DFT results

Within PBE+D3, strontium thiogallate (SrGa2S4) (Fddd) is found to have an a-axis lattice constant of 12.199 Å, a cell parameter along the b axis of 20.454 Å and a cell parameter along the c axis of 20.723 Å. As measured, it has a = 12.222, b = 20.501, c = 20.843 Å (orthorhombic layered, single crystal, 293 K, Fddd setting, single-crystal XRD, on the paper's own axes).

Within MS2, Nd10OSe14 (I41/acd) is found to have a formation enthalpy of -2.10 eV/atom.

Pb2VO2(SeO3)2Cl (P21) was studied in SCAN, where its formation enthalpy equals -1.47 eV/atom.

Within PBE0, GdScO3 (Pnma) (on the r2SCAN structure) is found to have a computed energy band gap of 6.95 eV.

Within rVV10, KZn4(BO3)3 (P2/c) is found to have a formation enthalpy of -2.06 eV/atom.

rutile germania was studied in rev-vdW-DF2, where its atomic volume equals 9.6 Å3/atom. Measurements on it find a volume of 9.26 Å³/atom (diffraction).

RuB2-type osmium diboride was studied in optB86b-vdW, where its formation enthalpy equals -0.20 eV/atom.

strontium azide (Sr(N3)2) (Fddd) (r2SCAN-D4 optimized structure) was studied in DFT (r2SCAN) (remark: of the electrons alone, at long wavelengths), where its RI equals 1.68 and its Δn equals 0.362.

alpha-arsenic tritelluride was studied in rVV10, where its atomic volume equals 30.7 Å3/atom. In the lab, As2Te3 (C2/m) shows a volume of 28.35 Å³/atom (300 K, diffraction).

Within DFT-PBEsol, Sr2SnS3F2 (Pnma) is found to have an atomic volume of 20.4 Å3/atom. When it is measured, the volume is 20.79 Å³/atom (diffraction).

CeWO4Cl (Pc) (geometry: r2SCAN+U) was studied in r2SCANh, where its computed energy band gap equals 1.98 eV.

LiClO4 (Pnma) was studied in hybrid DFT (HSE06), where its a-axis lattice constant equals 8.682 Å, its cell parameter along the b axis equals 6.939 Å and its cell parameter along the c axis equals 4.884 Å. When LiClO4 (Pnma) is measured, a = 8.657, b = 6.913, c = 4.832 Å (diffraction, on the paper's own axes).

Within r2SCANh, lacunar spinel GaV4S8 (F-43m) is found to have a computed energy band gap of 0.92 eV. Experiment gives GaV4S8 (F-43m) a band gap of 0.2 eV (single crystal, 300 K, extrapolation of the optical conductivity edge).

Gd2O3 (Ia-3) was studied in r2SCAN+D4, where its Gd spin moment equals 6.86 μB.

wolframite-type zinc tungstate was studied in DFT (r2SCAN), where its atomic volume equals 11.0 Å3/atom. In the lab, ZnWO4 (P2/c) shows a volume of 11.07 Å³/atom (293 K, diffraction).

Within vdW-DF2, VOCl (Pmmn) is found to have an a-axis lattice constant of 3.394 Å, a cell parameter along the b axis of 3.819 Å and a cell parameter along the c axis of 8.109 Å. In the lab, VOCl (Pmmn) shows a = 3.78, b = 3.3, c = 7.91 Å (orthorhombic layered oxyhalide (FeOCl type), on the paper's own axes).